First-principles data

- Hf5Os4Co (P4/mmm): HSE12s V/N 17 Å3/atom
- ScCu2Zn (P4/mmm), P4/mmm order with 67% unlike pairs: r²SCAN V/N 15 Å3/atom
- Al2 Co2 Ni1 Ru1 (P3m1, No. 156): GGA-PBEsol V/N 12 Å3/atom
- Li3 O4 V1 (P2/c, No. 13), -2% axial strain in the [010] direction: HSE V/N 8 Å3/atom [expt.: unstrained Li3 O4 V1 (Pmn21): volume 10.65 Å³/atom (diffraction)]
- Au4 Cd3 Nb2 (P$\bar{3}$m1, No. 164): r²SCAN V/N 19 Å3/atom
- ordered In$_{0.5}$Al$_{0.5}$Sb (R3m, No. 160), (0001)-plane biaxial strain: -2%: rev-vdW-DF2 V/N 32 Å3/atom
- Ge2 Ni1 Pd1 Pt2 (P3m1, No. 156): N12 V/N 15 Å3/atom
- Y5TiZn6 (Immm): HSE V/N 22 Å3/atom